Calculated properties

hexagonal GaCr3C2(10-12) surface [P63/mmc] / DFT (r2SCAN) / electron work function 4.28 eV
M'-yttrium orthotantalate / hybrid DFT (HSE06) / ΔEf -3.40 eV/atom; vs expt.: formation enthalpy = -2067 kJ/mol, or -3.571 eV/atom (M' monoclinic, powder, 298 K, oxide melt solution calorimetry with literature oxide enthalpies)
Cd2ZnTe2S [Cmc21] / AMSET without the carriers' screening of phonons (r2SCAN's bands fitted to HSE06's, with spin-orbit coupling) / relative contribution of polar optical phonons to electron scattering in the pure crystal at 600 K 96 % / thermoelectric power factor (PF) anisotropy ratio, best/worst axis, with electron doping optimised for the best axis (AMSET, T = 600 K) 1.3 / (S²σ)_max along the best-performing axis (n-type, T = 600 K, AMSET) 5.5 μW/(cm K²) / n-type electrical conductivity from AMSET at a carrier density of 10¹⁹ cm⁻³ and T = 600 K 197 S/cm / electron drift mobility μ computed using AMSET at a carrier density of 10¹⁹ cm⁻³ and 600 K 123 cm²/Vs
hexagonal perovskite Ta4Ba5O15 / DFT (r2SCAN) / modulus of rigidity (G) 67 GPa / elastic modulus 171 GPa
rhombohedral PbNiB2O6 [R-3] / r2SCAN+U / modulus of rigidity (G) 76 GPa / elastic modulus 196 GPa
orthorhombic ZnAlF5·2H2O [Imma] / the Bethe-Salpeter equation for an X-ray absorption spectrum (on r2SCAN's bands) (remark: at one of F's 2 sites) / σ_abs at the first F K-edge XAS peak (BSE) 0.89 Mb
hexagonal Fe2Ta [P63/mmc] / DFT (r2SCAN) / B0 194 GPa
KAgO [I4/mmm], (001) surface / DFT (r2SCAN) / surface energy per unit area 0.30 J/m2
CrSi2-type Sn2Hf / r2SCAN+rVV10 / cell volume per atom 22.0 Å^3/atom
BeGeAsP [Cc], (130) surface / r2SCAN+rVV10 / surface energy per unit area 1.24 J/m2
hexagonal CoK6Se4 [P63mc] / DFT (r2SCAN) / ΔEf -1.17 eV/atom
monoclinic IrMgCa2O6(11-3) surface [P21/c] / DFT (r2SCAN) / surface energy per unit area 1.36 J/m2
rhombohedral WTl6O12 [R-3] / hybrid DFT (HSE06) / theoretical smallest valence-to-conduction band separation at the same k-point 1.41 eV / theoretical band gap with SOC 1.40 eV
orthorhombic Sn2Mg5Sr [Immm] / DFT (r2SCAN) / bulk resistivity at room temperature 53.8 μΩ cm
L21 SnMnRh2 / Meep, on r2SCAN / wire-grid polarisation extinction ratio for 248 nm light 29.2 dB / wire-grid transmission for the passed polarisation at 248 nm 46 %
SbSiTe3 [R-3] / HSE06, on the structure from r2SCAN+rVV10 / ε∞ (HSE06) 14.87
tetragonal RuZr3(103) surface [P4/mmm] / DFT (r2SCAN) / electron work function 3.80 eV
orthorhombic Nb2TaLi [Cmmm] / DFT (r2SCAN) / cell volume per atom 18.2 Å^3/atom
rhombohedral NbHf2C [R-3m] / DFT (r2SCAN) / cell volume per atom 16.9 Å^3/atom
monoclinic Nb5TiC5 [Cm] / r2SCAN, from the Fermi surface / ⟨ħω_p⟩ 3.45 eV
hexagonal NbLaSi3 [P63/mmc] / linear response in r2SCAN / electron-phonon coupling strength 0.66
tetragonal ordered CuIn0.5Ga0.5Te2 [I-4] / hybrid DFT (HSE06) / a-axis lattice thermal conductivity at 300 K (BTE, HSE06) 7.07 W/mK / lattice contribution to the thermal conductivity along b at 300 K (Boltzmann transport, HSE06 hybrid functional) 7.07 W/mK / κL along c at 300 K (HSE06, phonon BTE) 7.07 W/mK / HSE06 BTE mean free path Λ50 at 50% thermal conductivity accumulation at 300 K 133.2 nm / isotopically pure mean κL at 300 K (HSE06, BTE) 7.16 W/mK / four-phonon scattering rate normalized to the total rate for heat-carrying phonons at 300 K (BTE at the HSE06 level) 14.8 %
tetragonal HgCuAgGeTe4 [I-4], temperature: 300 / Boltzmann equation in the hybrid HSE06 (remark: k-mesh untested) / average κL at 300 K (HSE06, BTE) 1.51 W/mK / κL along the lowest-κ direction at 300 K (HSE06, BTE) 1.46 W/mK / max-to-min anisotropy ratio of the phonon thermal conductivity at 300 K from HSE06 BTE calculations 1.05
Dy3Pd2Ge3 [Cmcm] / DFT (r2SCAN) / mass density 9.42 g cm⁻³ / energy relative to the most stable decomposition products 8 meV/atom / total density of states (TDOS) at EF 0.28 per eV per atom